Computed values

compound  space group  system  functional  calculated bandgap [eV]  measured
Sr2Pd3CuBi4  P-4m2  -  HISS  0.00  -
In2Ga3AlAs6  C222  +1.5% biaxial strain in the (001) plane  HSE06  0.95  -
ScBiO2  R-3m  -  PBEsol  0.00  -
Hf6TlGaN  F-43m  -  HSE12s  0.00  -
SnAsSe  Pnna  on the lattice of GeAsSe  HSE06  1.71  -
TaRu4Au  F-43m  on the lattice of TaFe4Au  PBEsol  0.00  -
Zr3PtNiAgAl3  P-62m  -  vdW-DF2  0.00  -
C6H5BrN2  P-1  at 4 GPa  rVV10  1.55  -
C5FeO5  C2/c  +2% biaxial strain in the (001) plane, other dimensions held  r2SCAN+D3(BJ)  3.91  -
TiTlBr6  R-3  -  HSE06  0.00  -
Cu2SrSe2  P-3m1  -  TASK  1.68  -
MnGe2F6  P-1  -  evGW0@r2SCAN  6.59  -
FeCo2Ni9  P4/mmm  at 8 GPa  HSEsol  0.00  -
Sr3Bi2Te6  R-3m  -  rev-vdW-DF2  0.57  -
C5H6N2O4  P-1  +3% biaxial strain in the (010) plane, other dimensions held  r2SCAN+D3(BJ)  3.60  -
SnSeTe  -  isolated sheet, +1% biaxial strain in its plane  LDA  0.00  -
CaZnO2  Pmmn  -  HSE06  4.04  -
zinc nitride (Zn3N2)  R-3c  -  HSE06  0.98  Zn3N2 (Ia-3): band gap = 0.99 eV (film, optical gaps extrapolated to remove the Moss-Burstein shift)
Al4N2AsSb  P3m1  -  PBEsol+D3(BJ)  0.00  -
Ni3Pt  P6_3/mmc  -  r2SCAN  0.00  -
AgNCO  R3m  -  evGW@r2SCAN  4.96  -
RuGa2  Fddd  -0.5% biaxial strain in the (001) plane  QSGW  0.54  unstrained RuGa2 (Fddd): optical gap = 0.85 eV (300 K, direct)
TaNi6Ge  P4/mmm  -  PBEsol  0.00  -
Sc2CrAg  P4/mmm  -  PBEsol  0.00  -